| Formula | Space group | Functional | E_form [eV atom⁻¹] | observed |
|---|---|---|---|---|
| CaF5Mn | C2/c | r2SCAN+U | -3.41 | - |
| BaHgOSe | P63mc | r2SCAN+rVV10 | -1.60 | - |
| MnSiTa | Pnma | r2SCAN | -0.58 | - |
| HfPtGa | P63mc | r2SCAN | -0.92 | - |
| Al5Ga2Ni6 | P4/mmm | r2SCAN | -0.58 | - |
| caesium cadmium triiodide | C2/m | HSE06 | -1.13 | - |
| BiLaTe3 | R3m | rev-vdW-DF2 | -0.83 | - |
| ordered Rb0.5Li0.5F | Cmce | PBE | -2.80 | - |
| N2SZr2 | P-3m1 | r2SCAN+rVV10 | -2.03 | - |
| Co5O12P3 | P1 | r2SCAN | -1.72 | - |
| CaCr2Te4 | Imma | r2SCAN | -0.80 | - |
| antimony sesquioxide | I-43m | PBE | -1.21 | Sb4O6 (phase not stated): formation enthalpy = -1441 kJ/mol, or -1.493 eV/atom (298.15 K) |
| F12Mo2Pb3 | R3 | PBEsol | -2.25 | - |
| tritantalum pentanitride | Cmcm | r2SCANh | -1.29 | formation enthalpy = -849.8 kJ/mol, or -1.101 eV/atom (powder, high-temperature oxide melt drop solution calorimetry) |
| B3Ta | C2/m | r2SCAN | -0.47 | - |
| Bi2SnTe4 | R-3m | PBE | -0.26 | formation enthalpy = -170.5 kJ/mol (298 K, EMF) |
| MgB2O4 | C2 | PBE0 | -2.58 | - |
| Ni2O6Pd | P-31m | r2SCAN+rVV10 | -0.76 | - |
| VI3 | Fddd | r2SCAN+rVV10 | -0.70 | VI3 (phase not stated): formation enthalpy = -280.33 kJ/mol (298 K) |
| Cu2PbZr2 | P4/mbm | r2SCAN | -0.23 | - |
| WFeCo2H | P4/mmm | r2SCAN | 0.19 | - |
| rock-salt YAs | Fm-3m | r2SCAN | -1.82 | formation enthalpy = -324 kJ/mol (298 K, thermochemical tables) |
| Rb2BaOsO6 | R-3 | r2SCAN | -1.79 | - |
| CaMn2O4 | P21/m | r2SCAN+U+rVV10 | -2.42 | - |